Computed values

Cs2CaCd2Te4 (P-1), strontium-for-cesium substitution, 1 in 8 by r²SCAN → calculated widest gap near the Fermi level 1.741 eV, calculated gap between filled and empty levels 0.000 eV
ZnS (Cm), Ru substituting for Zn (site 3 of 5), 1 in 15 by HSE06 (remark: doubtful: a missing or small moment may come from starting with too little spin, or none) → calculated widest gap near the Fermi level 0.533 eV, calculated gap between filled and empty levels 0.000 eV, net spin moment of the cell 2 μB, largest spin moment on one atom 1.378 μB [measured: undoped ZnS (zincblende, F-43m): band gap = 3.68 eV (300 K)]
Ge4Si7C (R3) by HISS → calculated widest gap near the Fermi level 0.967 eV, calculated gap between filled and empty levels 0.967 eV
wurtzite-stannite Cu2CdGeS4 (Pmn21) by DD-r2SCANH → calculated widest gap near the Fermi level 1.702 eV, calculated gap between filled and empty levels 1.702 eV [measured: band gap = 2.04 eV (powder, external quantum efficiency edge)]
PdZnF4 (I-4) by DSH → calculated widest gap near the Fermi level 7.414 eV, calculated gap between filled and empty levels 7.414 eV
In4GaAl2N7 (Cm) by HSE06 → calculated widest gap near the Fermi level 1.658 eV, calculated gap between filled and empty levels 1.658 eV
delafossite ScCuO2 (R-3m), Bi substituting for Cu, 1 in 7 by HSE06 → calculated widest gap near the Fermi level 0.992 eV, calculated gap between filled and empty levels 0.965 eV, net spin moment of the cell 2 μB [measured: undoped ScCuO2 (3-layer polytype, R-3m): optical gap = 3.88 eV (powder, UV-vis absorption spectra)]
Cu2CdO4 (I41/a), Al substituting for Cd, 1 in 4 by WC → calculated widest gap near the Fermi level 0.274 eV, calculated gap between filled and empty levels 0.000 eV
TaNO (I41md), neutral nitrogen vacancy, 30-atom cell by r²SCAN → calculated widest gap near the Fermi level 1.266 eV, calculated gap between filled and empty levels 0.000 eV [measured: undoped TaNO (P21/c): band gap = 2.37 eV (powder, optical)]
AsO2, phosphorus-for-oxygen substitution (site 1 of 3) in a sheet, 1 in 16 by LDA → calculated widest gap near the Fermi level 2.120 eV, calculated gap between filled and empty levels 0.788 eV
triclinic CaSi2O5, iron-for-silicon substitution (site 5 of 5), 1 in 8 by HSE06 → calculated widest gap near the Fermi level 1.945 eV, calculated gap between filled and empty levels 1.601 eV, net spin moment of the cell 4 μB, largest spin moment on one atom 3.293 μB
Sn6SiO8 (F-43m), Ge substituting for Sn, 4.17% Ge by PBEsol (remark: doubtful: the cells may differ in a second way, such as a distortion that only some of them made, so their differences needn't come from the stated change) → calculated widest gap near the Fermi level 1.267 eV, calculated gap between filled and empty levels 1.267 eV
MgCd2Hg2S5 (I-4m2), aluminum-for-magnesium substitution, 1 in 5 by HSE06 → calculated widest gap near the Fermi level 1.599 eV, calculated gap between filled and empty levels 0.000 eV
FeOBr (P2/c), neutral interstitial bromine, 24-atom cell by HSE06 (remark: doubtful: the cell, or its vacuum, may be too small for this result) → calculated widest gap near the Fermi level 0.903 eV, calculated gap between filled and empty levels 0.903 eV, net spin moment of the cell 1 μB
keatite (SiO2) (P43212), S substituting for O (site 1 of 3), 1 in 24 by r2SCAN+rVV10 → calculated widest gap near the Fermi level 5.127 eV, calculated gap between filled and empty levels 5.127 eV [measured: undoped SiO2 (amorphous, fused silica): band gap = 9.0 eV (298 K)]
Zn2HfO4 (C2/m), Ga substituting for Zn, 1 in 10 by vdW-DF3-opt1 → calculated widest gap near the Fermi level 2.670 eV, calculated gap between filled and empty levels 0.000 eV
ZrS2, selenium-for-sulfur substitution in a sheet, 5.56% Se by PBEsol → calculated widest gap near the Fermi level 0.994 eV, calculated gap between filled and empty levels 0.994 eV
orthorhombic perovskite CaTiO3, tantalum-for-titanium substitution, 1 in 8 by PBEsol → calculated widest gap near the Fermi level 2.605 eV, calculated gap between filled and empty levels 0.000 eV [measured: undoped CaTiO3 (perovskite, Pnma): band gap = 3.49 eV (commercial sample)]
Rb4MnBr6 (R-3c), neutral Rb vacancy (8-fold site), 44-atom cell by HISS → calculated widest gap near the Fermi level 4.702 eV, calculated gap between filled and empty levels 0.050 eV, net spin moment of the cell 19 μB, largest spin moment on one atom 4.678 μB
Rb2Ni3S4 (Fmmm), neutral sulfur-on-nickel antisite defect (site 2 of 2), 36-atom cell by GW (G0W0 from PBEsol) → calculated widest gap near the Fermi level 1.692 eV, calculated gap between filled and empty levels 1.692 eV
MgCu2SiSe4 (Pmn21), gold-for-copper substitution, 1 in 8 by HSE06 → calculated widest gap near the Fermi level 2.130 eV, calculated gap between filled and empty levels 2.130 eV
CdIn2O4 (I41/amd), vanadium-for-cadmium substitution, 1 in 4 by r²SCAN (remark: doubtful: the moment doesn't fit the electron count, so bands are partly filled on this k-mesh) → calculated widest gap near the Fermi level 1.661 eV, calculated gap between filled and empty levels 0.000 eV
In3GaAl3As7 (Imm2), neutral aluminum vacancy (site 2 of 3), 28-atom cell by HSE06 → calculated widest gap near the Fermi level 0.700 eV, calculated gap between filled and empty levels 0.000 eV
SnGeSi2Se8 (C2), neutral tin vacancy, 48-atom cell by r²SCAN (remark: doubtful) → calculated widest gap near the Fermi level 1.024 eV
alpha-quartz GeO2 by HSE12 → calculated widest gap near the Fermi level 6.059 eV, calculated gap between filled and empty levels 6.059 eV [measured: band gap = 6.6 eV (hexagonal, quartz type)]
KNaMg2Bi2 (P4mm), tellurium-for-bismuth substitution (site 1 of 2), 1 in 8 by r²SCAN → calculated widest gap near the Fermi level 0.724 eV, calculated gap between filled and empty levels 0.000 eV
NaInP (C2/m), Si substituting for P, 1 in 12 by TASK → calculated widest gap near the Fermi level 1.103 eV, calculated gap between filled and empty levels 0.000 eV
SrCu2O2 (I41/amd), selenium-for-oxygen substitution, 1 in 20 by HSE06 → calculated widest gap near the Fermi level 3.106 eV, calculated gap between filled and empty levels 3.106 eV [measured: SrCu2O2 (I41/amd): band gap = 3.2 eV (p-type)]
PbCd3S4 (Pm), arsenic-for-sulfur substitution (next to 3 Cd), 1 in 16 by AM05 → calculated widest gap near the Fermi level 0.500 eV, calculated gap between filled and empty levels 0.073 eV
chalcopyrite AgAlS2 by HSEsol → calculated widest gap near the Fermi level 3.039 eV, calculated gap between filled and empty levels 3.039 eV [measured: band gap = 3.13 eV (chalcopyrite)]
YRhF6 (R-3), neutral rhodium-on-yttrium antisite defect, 32-atom cell by HSE06 (remark: doubtful: it relaxed to a cell whose proportions differ from the given one's by over 8%) → calculated widest gap near the Fermi level 2.224 eV, calculated gap between filled and empty levels 2.224 eV
LiSr3TaO6 (R-3c), neutral oxygen vacancy, 44-atom cell by DD-RSH-CAM → calculated widest gap near the Fermi level 4.190 eV, calculated gap between filled and empty levels 2.661 eV